r2SCAN+U gives HfFeNiO5 [#36] a maximum on-site magnetic moment of 3.85 Bohr magnetons, a volume magnetization μ0M of 0.00 T and an energy of the lowest non-ferromagnetic order relative to the ferromagnetic state of -31 meV per magnetic atom.
r²SCAN gives Rh3MgCu4O8 [#166] (remark: the magnetic order is undecided) a maximum on-site magnetic moment of 0.12 Bohr magnetons, a volume magnetization μ0M of 0.06 T, an absolute DOS spin polarization at EF of 69 % and an energy of the lowest non-ferromagnetic order relative to the ferromagnetic state of 2 meV per magnetic atom.
r²SCAN gives Ga3La5Ba [#75] (remark: the magnetic order is undecided) a maximum on-site magnetic moment of 0.11 Bohr magnetons, a volume magnetization μ0M of 0.04 T and an absolute DOS spin polarization at EF of 10 %.
r²SCAN predicts that RuLu2O6 [#13] has a maximum on-site magnetic moment of 0.92 Bohr magnetons, a volume magnetization μ0M of 0.00 T and an energy of the lowest non-ferromagnetic order relative to the ferromagnetic state of -17 meV per magnetic atom.
r²SCAN gives VTi2N3 [#71] a maximum on-site magnetic moment of 1.35 Bohr magnetons, a volume magnetization μ0M of 0.00 T, an absolute DOS spin polarization at EF of 0.00 % and an energy of the lowest non-ferromagnetic order relative to the ferromagnetic state of -56 meV per magnetic atom.
r2SCAN+U predicts that MgV2O3 [P-3m1] has a maximum on-site magnetic moment of 2.17 Bohr magnetons, a volume magnetization μ0M of 0.00 T and an energy of the lowest non-ferromagnetic order relative to the ferromagnetic state of -288 meV per magnetic atom.
r²SCAN predicts that CuFe2Mg3Ge3 [#129] (remark: the magnetic order is undecided) has a maximum on-site magnetic moment of 2.72 Bohr magnetons, a volume magnetization μ0M of 0.40 T, an absolute DOS spin polarization at EF of 9 % and an energy of the lowest non-ferromagnetic order relative to the ferromagnetic state of 1.9 meV per magnetic atom.
r²SCAN gives BeCo [#221] (remark: the magnetic order is undecided) a maximum on-site magnetic moment of 0.51 Bohr magnetons, a volume magnetization μ0M of 0.31 T, an absolute DOS spin polarization at EF of 64 % and an energy of the lowest non-ferromagnetic order relative to the ferromagnetic state of 3 meV per magnetic atom.
r2SCAN+U gives MnO2 [Pbcn] a maximum on-site magnetic moment of 2.51 Bohr magnetons, a volume magnetization μ0M of 0.00 T and an energy of the lowest non-ferromagnetic order relative to the ferromagnetic state of -13 meV per magnetic atom. Experimentally, MnO2 (P42/mnm) has an ordered moment of 2.34 μB (for Mn).
r²SCAN gives Cu2P2O7 [#43] a maximum on-site magnetic moment of 0.72 Bohr magnetons, a volume magnetization μ0M of 0.00 T and an energy of the lowest non-ferromagnetic order relative to the ferromagnetic state of -4 meV per magnetic atom.
r2SCAN+U+rVV10 gives (H3O)Fe2O(AsF6)3F2 [C2/m] a maximum on-site magnetic moment of 3.74 Bohr magnetons, a volume magnetization μ0M of 0.00 T and an energy of the lowest non-ferromagnetic order relative to the ferromagnetic state of -229 meV per magnetic atom.
r²SCAN gives Lu2Fe4SnGeSi2 [Amm2] a maximum on-site magnetic moment of 2.64 Bohr magnetons, a volume magnetization μ0M of 0.71 T, an absolute DOS spin polarization at EF of 24 % and an energy of the lowest non-ferromagnetic order relative to the ferromagnetic state of 6.4 meV per magnetic atom.
r²SCAN predicts that AlGdO2 [#123] (remark: the magnetic order is undecided) has a maximum on-site magnetic moment of 7.23 Bohr magnetons, a volume magnetization μ0M of 0.97 T, an absolute DOS spin polarization at EF of 78 % and an energy of the lowest non-ferromagnetic order relative to the ferromagnetic state of -4 meV per magnetic atom.
r2SCAN+U predicts that Fe3Ni2Cs5O10 [#5] has a maximum on-site magnetic moment of 3.64 Bohr magnetons, a volume magnetization μ0M of 0.00 T and an energy of the lowest non-ferromagnetic order relative to the ferromagnetic state of -363 meV per magnetic atom.
r²SCAN gives alpha-NiS [P63/mmc] a maximum on-site magnetic moment of 1.21 Bohr magnetons, a volume magnetization μ0M of 0.00 T and an energy of the lowest non-ferromagnetic order relative to the ferromagnetic state of -271 meV per magnetic atom. When it is measured, the ordered moment is 1.5 μB (for Ni, just below the first-order magnetic transition).
r²SCAN gives MnAu6Zn [P21/m] a maximum on-site magnetic moment of 4.30 Bohr magnetons, a volume magnetization μ0M of 0.38 T, an absolute DOS spin polarization at EF of 0.00 % and an energy of the lowest non-ferromagnetic order relative to the ferromagnetic state of 5 meV per magnetic atom.
r²SCAN predicts that ZnNi4Co4 [#139] has a maximum on-site magnetic moment of 1.96 Bohr magnetons, a volume magnetization μ0M of 1.16 T, an absolute DOS spin polarization at EF of 62 % and an energy of the lowest non-ferromagnetic order relative to the ferromagnetic state of 23 meV per magnetic atom.
r2SCAN+rVV10 gives TiP3N6 [#14] (remark: the magnetic order is undecided) a maximum on-site magnetic moment of 0.69 Bohr magnetons, a volume magnetization μ0M of 0.11 T and an energy of the lowest non-ferromagnetic order relative to the ferromagnetic state of 0.0 meV per magnetic atom.
r²SCAN predicts that Sn2V3S6 [R-3] has a maximum on-site magnetic moment of 2.30 Bohr magnetons, a volume magnetization μ0M of 0.00 T and an energy of the lowest non-ferromagnetic order relative to the ferromagnetic state of -109 meV per magnetic atom.
r2SCAN+U predicts that MnSrSi2O6 [#15] has a maximum on-site magnetic moment of 4.26 Bohr magnetons, a volume magnetization μ0M of 0.00 T and an energy of the lowest non-ferromagnetic order relative to the ferromagnetic state of -2.5 meV per magnetic atom.
HSE06+D3 gives ZrHfFeS5 [#12] a maximum on-site magnetic moment of 3.55 Bohr magnetons and a volume magnetization μ0M of 0.00 T.
r2SCAN+U gives V2HfO5 [#9] a maximum on-site magnetic moment of 1.50 Bohr magnetons, a volume magnetization μ0M of 0.11 T and an energy of the lowest non-ferromagnetic order relative to the ferromagnetic state of -8 meV per magnetic atom.
r2SCAN+rVV10 predicts that Ta3MoS8 [Cm] has a maximum on-site magnetic moment of 0.32 Bohr magnetons, a volume magnetization μ0M of 0.00 T, an absolute DOS spin polarization at EF of 0.00 % and an energy of the lowest non-ferromagnetic order relative to the ferromagnetic state of -33 meV per magnetic atom.
r2SCAN+rVV10 predicts that Fe2CuAgTe4 [#82] has a maximum on-site magnetic moment of 3.40 Bohr magnetons, a volume magnetization μ0M of 0.00 T and an energy of the lowest non-ferromagnetic order relative to the ferromagnetic state of -318 meV per magnetic atom.
r2SCAN+U predicts that CoO2 [#205] (remark: the magnetic order is undecided) has a maximum on-site magnetic moment of 2.58 Bohr magnetons and a volume magnetization μ0M of 0.00 T.
r2SCAN+rVV10 gives BiGeRuO6 [#149] a maximum on-site magnetic moment of 1.49 Bohr magnetons, a volume magnetization μ0M of 0.00 T and an energy of the lowest non-ferromagnetic order relative to the ferromagnetic state of -59.6 meV per magnetic atom.
r2SCAN+rVV10 predicts that IrCo2Fe3 [#164] has a maximum on-site magnetic moment of 3.19 Bohr magnetons, a volume magnetization μ0M of 2.23 T, an absolute DOS spin polarization at EF of 49 % and an energy of the lowest non-ferromagnetic order relative to the ferromagnetic state of 121.3 meV per magnetic atom.
r2SCAN+rVV10 predicts that Ni3CoScAs4 [#25] has a maximum on-site magnetic moment of 2.06 Bohr magnetons and an absolute DOS spin polarization at EF of 15 %.
r2SCAN+U predicts that Ni2Y2O5 [#2] has a maximum on-site magnetic moment of 1.67 Bohr magnetons, a volume magnetization μ0M of 0.00 T and an energy of the lowest non-ferromagnetic order relative to the ferromagnetic state of -92 meV per magnetic atom.
r²SCAN predicts that TiCu2NaTe3 [#160] (remark: the magnetic order is undecided) has a maximum on-site magnetic moment of 1.18 Bohr magnetons, a volume magnetization μ0M of 0.00 T and an absolute DOS spin polarization at EF of 0.00 %.
r²SCAN gives GaOs2Mn5 [#115] a maximum on-site magnetic moment of 3.68 Bohr magnetons, a volume magnetization μ0M of 0.50 T and an absolute DOS spin polarization at EF of 38 %.
HSE predicts that Mn3SrO4 [#215] has a maximum on-site magnetic moment of 4.05 Bohr magnetons, a volume magnetization μ0M of 0.00 T and an energy of the lowest non-ferromagnetic order relative to the ferromagnetic state of -118 meV per magnetic atom.